PtBrCl [P21] was studied in r2SCAN+D4, where its volume equals 24.4 Å³/atom.
UMn4P2 [P42/mnm] was studied in r²SCAN, where its volume equals 15.1 Å³/atom.
tetragonal V3Ti [P4/mmm] was studied in PBE, where its volume equals 14.4 Å³/atom.
Within r2SCAN+U, trigonal Fe4K2O7 [P-31m] is found to have a volume of 12.4 Å³/atom.
orthorhombic Li2RbAs [Pmmn] was studied in r2SCAN+rVV10, where its volume equals 24.6 Å³/atom.
Within PBE, rock salt CdTe [Fm-3m] is found to have a volume of 28.7 Å³/atom. As measured, CdTe (F-43m) has a volume of 34.01 Å³/atom (diffraction).
Within r²SCAN, hexagonal HfMgS2 [P63/mmc] is found to have a volume of 17.1 Å³/atom.
Within r2SCAN+rVV10, monoclinic Pt3Cu2S4 [P21/c] is found to have a volume of 16.8 Å³/atom.
Ba2CaZr2O7 [Cc] was studied in r²SCAN, where its volume equals 15.3 Å³/atom.
Within HSE06, MgSiN2 [R-3m] is found to have a volume of 8.3 Å³/atom.
Within r²SCAN, monoclinic Mo3PbTl2Se4 [P21/m] is found to have a volume of 26.6 Å³/atom.
Within r2SCAN+rVV10, rhombohedral Ca2SbI [R-3m] is found to have a volume of 34.2 Å³/atom.
Within r2SCAN+rVV10, rhombohedral Y2Ca2P3 [R-3m] is found to have a volume of 27.4 Å³/atom.
Within r2SCAN+rVV10, monoclinic GaRa2F7 [C2/m] is found to have a volume of 16.6 Å³/atom.
Within r2SCAN+U, rhombohedral V3TiLi3O8 [R-3m] is found to have a volume of 9.7 Å³/atom.
Within r2SCAN+rVV10, cubic LiNaTe [F-43m] is found to have a volume of 27.6 Å³/atom. When LiNaTe (Pnma) is measured, the volume is 25.07 Å³/atom (diffraction).
rhombohedral B13C2 was studied in r²SCAN, where its volume equals 7.4 Å³/atom.
Within r²SCAN, Cs5Zr2Br2F11 [I4/mmm] is found to have a volume of 26.8 Å³/atom.
α-HgS was studied in r2SCAN+D4, where its volume equals 24.4 Å³/atom. Experiment gives HgS (P3221) a volume of 23.55 Å³/atom (diffraction).
Within r²SCAN, tetragonal InMg5 [P4/mmm] is found to have a volume of 22.4 Å³/atom.
Within r²SCAN, orthorhombic WO2Cl2 [Fmm2] is found to have a volume of 21.6 Å³/atom.
orthorhombic SnCs2I3Br3 [Fmm2] was studied in r2SCAN+rVV10, where its volume equals 39.5 Å³/atom.
Ce3Co8P6 [Amm2] was studied in r²SCAN, where its volume equals 13.9 Å³/atom.
Within r2SCAN+rVV10, tetragonal VK2CsS4 [P-4] is found to have a volume of 30.2 Å³/atom.